Computed values

CaO₆SnTi₂ in Fm3̄m was studied in DFT (LDA) (remark: doubtful: it includes the strain energy of another functional's geometry), where its energy of formation equals -2.96 eV/atom.
Within DFT-PBEsol, SnGeSi2O8 in Imm2 (+2% biaxial strain in the (010) plane, other dimensions held) is found to have a mean electron mass of 0.27 m_e.
Within MEAM (force field), dhcp Al in P6₃/mmc (+1% equibiaxial strain in (0001)) (remark: without LO-TO splitting) is found to have a top optical phonon of 310 cm-1.
B20 CoGe in P2₁3 (at 20 GPa) was studied in DFT-PBE, where its volume equals 11.3 Å³/atom.
NaCl-type AlSb was studied in DFT (LDA), where its density of states within about 0.2 eV of the Fermi level equals 0.592 states/eV per atom and its mean Fermi velocity equals 8.663 10⁵ m/s.
Within DFT-PBEsol, AlAsGaSb in Pmm2 is found to have a density of 4.735 g/cm³, a mean distance to the nearest neighbour of 2.524 Å, a lattice constant a of 4.174 Å, a lattice constant b of 4.175 Å, a lattice constant c of 5.905 Å and a mean distance from the As site to its 4 nearest neighbours of 2.496 Å.
Within PBE+D4, Al₆AsP₄Sb in Cm (remark: doubtful) is found to have a mean electron mass of 0.34 m_e.
Within hybrid DFT (HSE06), ordered Ga₀.₈₇₅Al₀.₁₂₅N in Cm is found to have a theoretical smallest direct gap of 3.482 eV.
Within DFT-PBE, CdZn4S4Te in R3m (+2% biaxial strain in the (0001) plane) is found to have a strain normal to the (0001) plane of -1.204 %.
CoGeV in P6₃/mmc was studied in DFT (r2SCAN) (remark: doubtful: it includes the strain energy of another functional's geometry), where its energy of formation equals -0.23 eV/atom.
Within MACE-MPA-0 (machine-learned potential), Al₂LuO₆Sc in R3 is found to have a shear modulus (Hill average) of 89.77 GPa, a Young's modulus (Hill average) of 232.4 GPa, an elastic constant C11 of 327.6 GPa, an elastic constant C12 of 151.6 GPa, an elastic constant C13 of 105.2 GPa and an elastic constant C33 of 320.3 GPa.
Within DFT-PBEsol, HfO₈Si₂Zr in I4̄m2 (+3% equibiaxial strain in (001)) is found to have a mean in-plane stress, positive in tension of 9.927 GPa.
CdMgO₄Zn₂ in P3m1 ([112̄0] axis strained uniaxially by +2.25%) was studied in DFT-PBE, where its mean electron mass equals 0.16 m_e.
AsMgO₆V in Cm ([001] axis strained uniaxially by +1.5%) was studied in DFT (r2SCAN) (remark: doubtful), where its mean electron mass equals 2.90 m_e.
Within HSE06@PBE, AlBNP in R3m (-1% equibiaxial strain in (0001)) is found to have a theoretical smallest direct gap of 2.507 eV.
BNbSiZr in R3m was studied in DFT-PBEsol, where its theoretical band gap equals 0.00 eV.
C₃GeSn₂ in P3m1 (at 6 GPa) was studied in rev-vdW-DF2, where its density of states within about 0.2 eV of the Fermi level equals 0.250 states/eV per atom.
Ti2NbVSi8 in C222 was studied in PET-MAD-S 1.6 (machine-learned potential), where its lowest optical phonon at the zone centre (negative if imaginary) equals 198.9 cm⁻¹.
ordered Ni₂Ge₀.₂₅Si₀.₇₅ in Pm ([001] axis strained uniaxially by -3.6%) was studied in DFT-PBE, where its longest distance from Ni to its first shell of neighbours equals 2.967 Å and its mean transverse strain equals 1.614 %.
Within r²SCAN+D3(BJ)-ATM, CaAsTe3 in R-3 is found to have a mean electron mass of 0.35 m_e.
Within rVV10, NNb in Fm3̄m (constrained to the ZrN lattice) is found to have a theoretical band gap of 0.00 eV. Experimentally, unstrained NNb (Fm-3m) has a band gap of 0 eV (a metal, no gap).
Within DFT-PBE, MnNiO2 in P3m1 (remark: doubtful) is found to have a density of states within about 0.4 eV of the Fermi level of 0.763 states/eV per atom and a spin polarisation near the Fermi level of -13.23 %.
Within hybrid DFT (HSE06), BaCaO₆Ti₂ in Fm3̄m is found to have a theoretical smallest direct gap of 3.208 eV.
Within PBE+D3(BJ), P₂PbSi in P3m1 (at 4 GPa) (remark: without LO-TO splitting) is found to have a top optical phonon of 540 cm-1.